{"compound": "AlIn5P4Sb2", "space_group": "Cm, No. 8", "system": "-1% [010] uniaxial strain", "method": "PET-OMAD-S (machine-learned potential)", "V/N [Å³ per atom]": 27.2}
{"compound": "Sn4PbS2Te3", "space_group": "I4/mmm, No. 139", "method": "DFT (PBEsol)", "frequency of the lowest Γ-point optical mode (negative values denote imaginary frequencies) [cm⁻¹]": -94.89}
{"compound": "C34H42N6NiS4", "space_group": "P-1, No. 2", "system": "at 0.5 GPa", "method": "r2SCAN+rVV10", "theoretical band gap [eV]": 0.61}
{"compound": "CaC2-II", "space_group": "C2/c", "experimental value": "CaC2 (P-1): volume = 16.32 Å³/atom (diffraction)", "method": "PET-OMat-S (machine-learned potential)", "V/N [Å³ per atom]": 16.2}
{"compound": "GdCaPTe", "space_group": "R3m, No. 160", "method": "DFT (PBEsol)", "mass density [g/cm³]": 5.532, "⟨dNN⟩ [Å]": 2.912, "unit-cell parameter a [Å]": 4.186, "cell length c [Å]": 21.12, "average Gd-site bond length (6 nearest neighbors) [Å]": 2.962}
{"compound": "CuAu3", "space_group": "Pmmn, No. 59", "system": "(001) plane strained biaxially by -1.6%", "method": "DFT (r2SCAN)", "electronic density of states near the Fermi level (within about 0.2 eV) [states/eV per atom]": 0.281, "strain energy [meV atom⁻¹]": 4.700, "average of the two in-plane principal stresses (tension taken as positive) [GPa]": -2.759}
{"compound": "GaCu3S6", "space_group": "Cmmm, No. 65", "method": "DFT (r2SCAN)", "remark": "doubtful: it relaxed to a cell whose proportions differ from the given one's by over 8%", "electronic density of states near the Fermi level (within about 0.2 eV) [states/eV per atom]": 0.556}
{"compound": "Cd3SeTe2", "space_group": "I4/mmm, No. 139", "method": "SevenNet-0 (machine-learned potential)", "V/N [Å³ per atom]": 27.5}
{"compound": "PtSrBa", "space_group": "P4/nmm, No. 129", "method": "DFT (PBEsol)", "remark": "without LO-TO splitting", "top zone-centre optical mode [cm⁻¹]": 155}
{"compound": "CoPt", "space_group": "Pmma", "system": "at 20 GPa", "experimental value": "CoPt (CuAuI type, P4/mmm) at ambient pressure: ordered moment = 1.6 μB (for Co, atomically ordered)", "method": "DFT (r2SCAN)", "electronic density of states near the Fermi level (within about 0.2 eV) [states/eV per atom]": 0.753, "⟨vF⟩ [10⁵ m/s]": 3.816, "spin polarisation near the Fermi level [%]": -62.83, "largest on-site spin moment [μB]": 2.136}
{"compound": "Al6GaNAs6", "space_group": "Cm, No. 8", "system": "using the GaAl6NP6 cell parameters", "method": "DFT (r2SCAN)", "directionally averaged hole effective mass (harmonic mean) [m_0]": 0.356}
{"compound": "RuCo2IrRh2Al6", "space_group": "Pmm2", "system": "Pmm2 order with 33% unlike pairs", "method": "HSEsol", "theoretical band gap [eV]": 0.00}
{"compound": "GaInB2P4", "space_group": "C2, No. 5", "system": "C2 ordering", "method": "PET-OMat-S (machine-learned potential)", "bulk modulus B0 [GPa]": 99}
{"compound": "TiSnBr6", "space_group": "C2/m, No. 12", "method": "PET-OMat-S+D3(BJ) (machine-learned potential)", "formation enthalpy [eV atom⁻¹]": -1.26}
{"compound": "PdScLiGe", "space_group": "P-43m, No. 215", "system": "(111) plane strained biaxially by -1%", "method": "DFT (r2SCAN)", "theoretical band gap [eV]": 0.00}
{"compound": "PdCo2GeSi2", "space_group": "P4/mmm, No. 123", "method": "PBEsol+SOC", "remark": "doubtful: the result may owe much to the strain of another method's geometry", "electronic density of states near the Fermi level (within about 0.2 eV) [states/eV per atom]": 0.641}